Q: What does r²SCAN give for TiMn<sub>2</sub> [No. 63]?
A: The E<sub>form</sub> is -0.10 eV per atom.
Experimentally, TiMn2 (P63/mmc) has a formation enthalpy of -87 kJ/mol, or -0.3 eV per atom (give or take 0.023, at 298 K, by drop calorimetry).

Task: estimate the r²SCAN result for Fe<sub>2</sub>Ni<sub>5</sub>Cu [No. 123].
Answer: E<sub>form</sub> -0.07 eV per atom

Task: estimate the r²SCAN result for SmAgUO5 [P21/c].
Answer: E<sub>form</sub> -2.90 eV per atom

Q: What does r²SCAN give for Zn<sub>3</sub>MnVN<sub>4</sub> [No. 1]?
A: The E<sub>form</sub> is -0.46 eV per atom.

Q: What does HSEsol give for BaCdAs2 [Imm2]?
A: The E<sub>form</sub> is -0.79 eV per atom.

Task: estimate the r²SCAN+U result for Mn3WO6 [Pc].
Answer: E<sub>form</sub> -2.12 eV per atom

Task: estimate the r²SCAN+rVV10 result for BiGeSe<sub>3</sub> [No. 148] (without spin polarization).
Answer: E<sub>form</sub> -0.38 eV per atom

Task: estimate the r²SCAN+rVV10 result for tetragonal MnCuAs [No. 129].
Answer: E<sub>form</sub> -0.25 eV per atom

Q: What does r²SCAN give for Mn<sub>3</sub>AlN [No. 221]?
A: The E<sub>form</sub> is -0.42 eV per atom.

Task: estimate the r²SCAN+rVV10 result for ThTe<sub>2</sub>I<sub>2</sub> [No. 2].
Answer: E<sub>form</sub> -1.16 eV per atom

Q: What does r²SCAN give for V<sub>3</sub>BC<sub>2</sub> [No. 12]?
A: The E<sub>form</sub> is -0.68 eV per atom.

Task: estimate the r²SCAN result for LiAlH<sub>4</sub> [No. 50].
Answer: E<sub>form</sub> -0.18 eV per atom
Experimentally, LiAlH4 (P21/c) has a formation enthalpy of -116.3 kJ/mol, or -0.2009 eV/atom (298.15 K).

Q: What does HSEsol give for Cs<sub>2</sub>CuInCl<sub>6</sub> [No. 225]?
A: The E<sub>form</sub> is -1.54 eV per atom.

Q: What does r²SCAN give for Ni<sub>3</sub>Cu<sub>4</sub>Si<sub>6</sub> [No. 115] (without spin polarization)?
A: The E<sub>form</sub> is -0.07 eV per atom.

Q: What does r²SCAN+U give for Y<sub>2</sub>Cu<sub>2</sub>O<sub>5</sub> [No. 141]?
A: The E<sub>form</sub> is -2.29 eV per atom.
In experiments on Y2Cu2O5 (Pna21), the formation enthalpy is -2210 kJ/mol, or -2.545 eV/atom (powder, 298.15 K).

Task: estimate the r²SCAN+rVV10 result for LaBiZnO<sub>4</sub> [No. 19].
Answer: E<sub>form</sub> -2.23 eV per atom

Q: What does r²SCAN give for theta-Al<sub>2</sub>O<sub>3</sub> (without spin polarization)?
A: The E<sub>form</sub> is -3.29 eV per atom.
In experiments on Al2O3 (rhombohedral, R-3c), the formation enthalpy is -1675.7 kJ/mol (298 K).

Task: estimate the r²SCAN+rVV10 result for GeSeS [No. 2].
Answer: E<sub>form</sub> -0.35 eV per atom

Task: estimate the r²SCAN+rVV10 result for Mg<sub>5</sub>Be<sub>7</sub>As<sub>8</sub> [No. 11].
Answer: E<sub>form</sub> -0.47 eV per atom

Task: estimate the r²SCAN result for Ca<sub>7</sub>La<sub>2</sub>Sm<sub>2</sub>O<sub>9</sub> [No. 139].
Answer: E<sub>form</sub> -2.84 eV per atom

Q: What does r²SCAN+U give for NiFe<sub>3</sub>O<sub>5</sub>F [No. 4]?
A: The E<sub>form</sub> is -1.73 eV per atom.

Q: What does r²SCAN+D4 give for Bi<sub>2</sub>AsS<sub>2</sub> [No. 12]?
A: The E<sub>form</sub> is -0.30 eV per atom.

Q: What does r²SCAN+rVV10 give for ScGaSb<sub>2</sub> [No. 156]?
A: The E<sub>form</sub> is -0.43 eV per atom.

Task: estimate the r²SCAN result for SrZnGa<sub>2</sub>S<sub>5</sub> [No. 167].
Answer: E<sub>form</sub> -0.99 eV per atom